DFT results

compound & symmetry & case & method & result & expt. \\
\hline
TiV$_{2}$NbO$_{8}$ & Pm, monoclinic & +6.75% shear strain between [010] and [100] & PBE & total magnetic moment per atom 0.23 μ_B/atom & - \\
ScBiSb$_{2}$Te$_{6}$ & - & ultrathin sheet & HSE06 & calculated direct band gap 1.538 eV & - \\
zinc metasilicate & Ibam, orthorhombic & -2.25% biaxial strain in the (001) plane, other dimensions held & PET-OMAD-S (machine-learned potential) & strain energy per atom 1.394 meV atom⁻¹; mean in-plane stress (negative in compression) -0.695 GPa & - \\
rock salt indium(III) arsenide & Fm$\bar{3}$m, cubic & - & RPBE & mean density of states in a window of roughly ±0.2 eV centred on E$_{F}$ 0.621 states/eV per atom; average Fermi velocity 7.920 10⁵ m/s & - \\
Co$_{3}$Au$_{3}$Al$_{2}$ & Fmmm, orthorhombic & - & MACE-MPA-0 (machine-learned potential) & Hill-averaged shear modulus G$_{H}$ 57.06 GPa; Young's modulus (Voigt–Reuss–Hill average) 151.9 GPa & - \\
RhCoPtAl3 & P4mm & - & PBE & mean density of states in a window of roughly ±0.2 eV centred on E$_{F}$ 0.400 states/eV per atom; spin polarisation near the Fermi level 22.87 %; maximum site-projected spin moment 0.735 Bohr magnetons & - \\
NbSn2O6 & P-3m1 & - & r2SCAN & calculated bandgap 0.00 eV & - \\
In$_{3}$AlGa$_{2}$P$_{3}$As$_{3}$ & P31m, trigonal & - & HSEsol & calculated direct band gap 0.602 eV & - \\
ordered GaSe$_{0.25}$S$_{0.75}$ & P$\bar{3}$m1, trigonal & P-3m1 order with 17% unlike pairs & GLLB-SC & calculated bandgap 2.22 eV & - \\
Mn2Fe5Co & Amm2 & - & PET-OMat-S (machine-learned potential) & softest optical mode frequency at q = 0 (negative if unstable) 156.9 cm^-1 & - \\
CuBiOTe & P4/nmm, tetragonal & -0.5% biaxial strain in the (001) plane & r2SCAN & strain energy per atom 0.486 meV atom⁻¹; mean in-plane stress (negative in compression) -0.684 GPa & - \\
Al2GeSiO7 & Cm & - & PBEsol & cell volume per atom 10.5 A^3/atom & - \\
HfVSe$_{4}$ & - & ultrathin sheet, on the lattice of HfVS4 & PW91 & total magnetic moment per atom 0.17 μ_B/atom & - \\
LaCuO$_{2}$ & P3m1, trigonal & - & LDA & density of states at the Fermi energy 0.184 states/eV per atom; average Fermi velocity 1.678 10⁵ m/s & - \\
cubic Ni₃NdC & #221 & P = 1.5 GPa & PBEsol & unit cell dimension a 3.953 angstrom; density 8.931 g/cm³; mean nearest-neighbor separation 2.140 angstrom; shortest Nd–neighbor distance in the first coordination shell 2.795 angstrom; longest Nd bond length in the first coordination shell 2.795 angstrom; relative change in volume ΔV/V$_{0}$ -0.877 % & - \\
Ga$_{3}$NPAs & Imm2, orthorhombic & - & PBEsol & density 5.185 g/cm³; mean nearest-neighbor separation 2.208 angstrom; unit cell dimension a 3.695 angstrom; unit-cell parameter b 3.697 angstrom; c-axis lattice parameter 15.43 angstrom & - \\
CdSnS$_{2}$ & I4/mcm, tetragonal & - & PBEsol & cell volume per atom 27.3 A^3/atom & - \\
θ-Al2O3 & C2/m & +1% uniaxial strain along [001] & PBE & CBM effective mass 0.37 mₑ & - \\
2H-molybdenum(IV) telluride & P6$_{3}$/mmc, hexagonal & +1% biaxial strain in the (0001) plane & rev-vdW-DF2 & unit cell dimension a 3.569 angstrom; c-axis lattice parameter 13.99 angstrom; density 7.555 g/cm³; mean nearest-neighbor separation 2.738 angstrom; shortest Te–neighbor distance in the first coordination shell 2.738 angstrom; longest Te bond length in the first coordination shell 2.738 angstrom & unstrained MoTe2 (hexagonal, P63/mmc): density 7.7 g/cm³ (298 K); unstrained MoTe2 (P63/mmc): a = 3.52, c = 13.91 Å (single crystal, 100 K, single-crystal X-ray diffraction) \\
InPS$_{2}$ & P$\bar{6}$m2, hexagonal & - & SCAN & calculated bandgap 0.00 eV & - \\
MgHgCrF6 & P42nm & - & PBE+U & cell volume per atom 13.9 A^3/atom & - \\
sodium yttrium chloride & Fm$\bar{3}$m, cubic & - & r2SCAN & formation enthalpy -2.15 eV/atom & - \\
ordered MoSe$_{0.75}$Te$_{1.25}$ & Pm, monoclinic & - & rev-vdW-DF2 & formation enthalpy -0.40 eV/atom & - \\
Zr$_{2}$Ni$_{8}$AgGa & R3m, rhombohedral & -1% biaxial strain in the (0001) plane & SevenNet-l3i5 (machine-learned potential) & strain energy per atom 2.385 meV atom⁻¹; mean in-plane stress (negative in compression) -2.937 GPa & - \\